GaSb (R-3m), +2% uniaxial strain along [0001] / HSE06 / calculated band gap: 0.40 eV; vs observed: unstrained GaSb (zinc-blende, F-43m): band gap = 0.68 eV (direct)
monoclinic Al<sub>3</sub>GaS<sub>2</sub>Se<sub>4</sub> (Cm, #8) / HSE06 / calculated band gap: 3.02 eV
YAlWS6 (P312) / PBEsol / calculated band gap: 0.00 eV
Nb2MnVPt4 (Cmmm) / r2SCAN / calculated band gap: 0.00 eV
orthorhombic Ga<sub>5</sub>Al<sub>3</sub>Sb<sub>8</sub> (Amm2, #38) / TM / calculated band gap: 0.72 eV
monoclinic Zn<sub>5</sub>SeS<sub>3</sub>Te (Cm, #8) / r2SCAN / calculated band gap: 1.54 eV
PdNiSi (P4/nmm), on the lattice of PdNiGe / BEEF-vdW / calculated band gap: 0.00 eV
rhombohedral In<sub>2</sub>Al<sub>3</sub>AsBi<sub>4</sub> (R3m, #160), lattice parameters set to In<sub>2</sub>Al<sub>3</sub>AsSb<sub>4</sub> values / HSE06 / calculated band gap: 0.00 eV
tetragonal lithium oxide (P4<sub>2</sub>/mnm, #136) / PBEsol+D3(BJ) / calculated band gap: 3.50 eV; vs observed: Li2O (Fm-3m): optical gap = 6.6 eV (optical absorption)
trigonal B<sub>5</sub>AlN<sub>4</sub>As<sub>2</sub> (P3m1, #156) / PBEsol / calculated band gap: 0.00 eV
hexagonal Zn<sub>2</sub>C (P6<sub>3</sub>/mmc, #194) / TM / calculated band gap: 0.00 eV
2H-silicon carbide (P6<sub>3</sub>mc, #186) / SCAN / calculated band gap: 2.64 eV; vs observed: band gap = 3.3 eV (2H, indirect)